Computed values

Co3Fe2Ga (space group No. 12) by GGA-PBEsol -> lattice constant a 8.357 Å, lattice constant b 3.880 Å, lattice constant c 4.849 Å, density 8.898 g/cm³, mean distance to the nearest neighbour 2.411 Å, β of the conventional cell 121.8 °
ClHSTi (space group No. 160) by HSE06+D3 -> lattice constant a 3.240 Å, lattice constant c 19.26 Å, density 3.310 g/cm³, mean distance to the nearest neighbour 2.168 Å, shortest distance from Ti to its first shell of neighbours 1.871 Å, longest distance from Ti to its first shell of neighbours 1.871 Å
CaCuO2 (space group No. 65), at a pressure of 12 GPa by r²SCAN -> lattice constant a 5.295 Å, lattice constant b 10.80 Å, lattice constant c 3.011 Å, density 5.232 g/cm³, mean distance to the nearest neighbour 2.021 Å, shortest distance from Ca to its first shell of neighbours 2.360 Å
AuNb4 (space group No. 69), uniaxial strain ∥ [001]: +1.2% by r²SCAN -> lattice constant a 3.418 Å, lattice constant b 4.392 Å, lattice constant c 23.71 Å, density 10.61 g/cm³, mean distance to the nearest neighbour 2.782 Å, shortest distance from Au to its first shell of neighbours 2.782 Å
double perovskite MnNiO6Sc2 by r²SCAN -> lattice constant a 4.996 Å, lattice constant b 5.357 Å, lattice constant c 8.814 Å, density 5.063 g/cm³, mean distance to the nearest neighbour 1.944 Å, β of the conventional cell 123.6 ° [experiment: a = 4.999 Å (295 K, synchrotron powder XRD, on the paper's own axes)]
HfO6PtSr2 (space group No. 225) by HSE06 -> lattice constant a 8.028 Å, density 8.278 g/cm³, mean distance to the nearest neighbour 2.159 Å, shortest distance from O to its first shell of neighbours 1.984 Å, longest distance from O to its first shell of neighbours 2.030 Å
FeMn3Nb4 (space group No. 47), -0.8% (010) biaxial strain by GGA-PBEsol -> lattice constant a 3.007 Å, lattice constant b 4.315 Å, lattice constant c 8.464 Å, density 8.954 g/cm³, mean distance to the nearest neighbour 2.592 Å, shortest distance from Mn to its first shell of neighbours 2.589 Å
ordered Al0.5Ga0.5N (space group No. 156), uniaxial strain ∥ [11-20]: +1.2% by HSE06 -> lattice constant a 3.131 Å, lattice constant c 15.32 Å, density 4.738 g/cm³, mean distance to the nearest neighbour 1.907 Å, shortest distance from Ga to its first shell of neighbours 1.928 Å, longest distance from Ga to its first shell of neighbours 1.957 Å
BaSnO3 (space group R-3), at 10 GPa by HSE06 -> lattice constant a 5.585 Å, lattice constant c 16.45 Å, density 6.815 g/cm³, mean distance to the nearest neighbour 2.130 Å, shortest distance from Ba to its first shell of neighbours 2.502 Å, longest distance from Ba to its first shell of neighbours 2.731 Å [experiment: BaSnO3 (cubic, Pm-3m) at ambient pressure: density = 7.24 g/cm³ (298 K)]
NbTe2 (space group P63/mmc), +2% biaxial strain in the (0001) plane by r²SCAN+D3(BJ) -> lattice constant a 3.767 Å, lattice constant c 26.48 Å, density 7.107 g/cm³, mean distance to the nearest neighbour 2.808 Å, shortest distance from Te to its first shell of neighbours 2.805 Å, longest distance from Te to its first shell of neighbours 2.811 Å [experiment: unstrained NbTe2 (hexagonal): density = 7.6 g/cm³ (298 K)]
CO2 (space group No. 64), at a pressure of 4 GPa by r²SCAN+D3(BJ) -> lattice constant a 4.928 Å, lattice constant b 4.481 Å, lattice constant c 6.172 Å, density 2.145 g/cm³, mean distance to the nearest neighbour 1.158 Å [experiment: CO2 (solid, Pa-3) at ambient pressure: density = 1582 kg/m³ (183 K)]
BeHg9Mg2S6Te6 (space group No. 8) by r²SCAN -> lattice constant a 7.560 Å, lattice constant b 13.08 Å, lattice constant c 14.33 Å, density 6.716 g/cm³, mean distance to the nearest neighbour 2.523 Å, β of the conventional cell 100.1 °
CdGa6Hf3Hg2 (space group No. 12) by r²SCAN -> lattice constant a 10.02 Å, lattice constant b 6.001 Å, lattice constant c 7.204 Å, density 11.26 g/cm³, mean distance to the nearest neighbour 2.906 Å, β of the conventional cell 93.24 °
BaCu2S2 (space group No. 139) by GGA-PBEsol -> lattice constant a 3.840 Å, lattice constant c 12.41 Å, density 5.965 g/cm³, mean distance to the nearest neighbour 2.535 Å, shortest distance from Cu to its first shell of neighbours 2.364 Å, longest distance from Cu to its first shell of neighbours 2.364 Å [experiment: a = 3.91 Å]
ordered Co2AlSi1.5Ge0.5 (space group No. 8), at a pressure of 10 GPa by r²SCAN -> lattice constant a 11.30 Å, lattice constant b 3.849 Å, lattice constant c 6.671 Å, density 6.325 g/cm³, mean distance to the nearest neighbour 2.259 Å, shortest distance from Ge to its first shell of neighbours 2.254 Å
CSe2 (space group No. 62) by HSE06+D3 -> lattice constant a 9.280 Å, lattice constant b 7.162 Å, lattice constant c 6.049 Å, density 2.808 g/cm³, mean distance to the nearest neighbour 1.688 Å, shortest distance from C to its first shell of neighbours 1.688 Å
AgZnAsO4 (space group I-4) by HSE06 -> lattice constant a 5.046 Å, density 4.860 g/cm³, mean distance to the nearest neighbour 1.833 Å
Ge6Se5Te (space group No. 12), at a pressure of 0.5 GPa by r²SCAN -> lattice constant a 17.57 Å, lattice constant b 3.974 Å, lattice constant c 8.233 Å, density 5.677 g/cm³, mean distance to the nearest neighbour 2.682 Å, shortest distance from Te to its first shell of neighbours 2.918 Å
C2MgN2Se2 (space group No. 14), at a pressure of 3 GPa by HSE06+D3 -> lattice constant a 5.376 Å, lattice constant b 3.680 Å, lattice constant c 12.12 Å, density 3.246 g/cm³, mean distance to the nearest neighbour 1.470 Å, shortest distance from C to its first shell of neighbours 1.162 Å
ordered Si0.5Ge0.5O2 (space group No. 82) by HSE06 -> lattice constant a 5.041 Å, lattice constant c 7.471 Å, density 2.881 g/cm³
C3MoTaTi (space group No. 156) by r²SCAN -> lattice constant a 3.105 Å, lattice constant c 7.593 Å, density 9.450 g/cm³, mean distance to the nearest neighbour 2.187 Å, shortest distance from Mo to its first shell of neighbours 2.187 Å, longest distance from Mo to its first shell of neighbours 2.202 Å
IrMnZn4 (space group No. 12) by r²SCAN -> lattice constant a 9.020 Å, lattice constant b 4.236 Å, lattice constant c 5.338 Å, density 10.26 g/cm³, mean distance to the nearest neighbour 2.494 Å, β of the conventional cell 126.2 °
Se (space group No. 166) by r²SCAN+D3(BJ) -> lattice constant a 3.401 Å, lattice constant c 15.61 Å, density 5.032 g/cm³, mean distance to the nearest neighbour 2.155 Å, shortest distance from Se to its first shell of neighbours 2.155 Å, longest distance from Se to its first shell of neighbours 2.155 Å [experiment: Se (phase not stated): density = 4.8 g/cm³ (given as specific gravity)]
As2In6N3P (space group No. 156), ordered P3m1 structure with 33% unlike-atom pairs by r²SCAN -> lattice constant a 3.872 Å, lattice constant c 19.53 Å, density 5.969 g/cm³, mean distance to the nearest neighbour 2.291 Å
Mg4ZrAg5 (space group P4/mmm), +0.5% biaxial strain in the (110) plane by r²SCAN -> lattice constant a 3.176 Å, lattice constant c 18.26 Å, density 6.563 g/cm³, mean distance to the nearest neighbour 2.869 Å, shortest distance from Ag to its first shell of neighbours 2.852 Å, longest distance from Ag to its first shell of neighbours 3.562 Å
ErISe (space group No. 59) by rVV10 (remark: not the ground state) -> lattice constant a 4.223 Å, lattice constant b 5.671 Å, lattice constant c 8.671 Å, density 5.968 g/cm³, mean distance to the nearest neighbour 2.917 Å, shortest distance from I to its first shell of neighbours 3.052 Å
Ag2GeS2Se2Sr (space group No. 1), -3% (010) biaxial strain by r²SCAN -> lattice constant a 6.728 Å, lattice constant b 7.475 Å, lattice constant c 7.612 Å, density 5.188 g/cm³, mean distance to the nearest neighbour 2.423 Å, shortest distance from S to its first shell of neighbours 2.215 Å
ordered In0.8Al0.2As (space group No. 8) by HSE06 -> lattice constant a 14.10 Å, lattice constant b 4.253 Å, lattice constant c 10.41 Å, density 5.259 g/cm³, mean distance to the nearest neighbour 2.567 Å, β of the conventional cell 119.5 °
CuO8V3 (space group No. 12), -0.5% (010) biaxial strain by r²SCAN -> lattice constant a 8.193 Å, lattice constant b 5.574 Å, lattice constant c 6.328 Å, density 3.967 g/cm³, mean distance to the nearest neighbour 1.732 Å, shortest distance from Cu to its first shell of neighbours 1.877 Å
KNp2Te6 (space group Immm), +3% biaxial strain in the (001) plane by GGA-PBEsol -> lattice constant a 4.330 Å, lattice constant b 6.184 Å, lattice constant c 22.24 Å, density 7.132 g/cm³, mean distance to the nearest neighbour 3.074 Å, shortest distance from Np to its first shell of neighbours 3.068 Å
Mo2Ru3 (space group No. 156), uniaxial strain ∥ [0001]: -0.75% by r²SCAN -> lattice constant a 2.751 Å, lattice constant c 21.92 Å, density 11.45 g/cm³, mean distance to the nearest neighbour 2.672 Å, shortest distance from Mo to its first shell of neighbours 2.663 Å, longest distance from Mo to its first shell of neighbours 2.922 Å
LaSc2Si4 (space group Immm), -1.5% biaxial strain in the (001) plane by r²SCAN -> lattice constant a 3.776 Å, lattice constant b 4.161 Å, lattice constant c 17.10 Å, density 4.218 g/cm³, mean distance to the nearest neighbour 2.580 Å, shortest distance from Sc to its first shell of neighbours 2.734 Å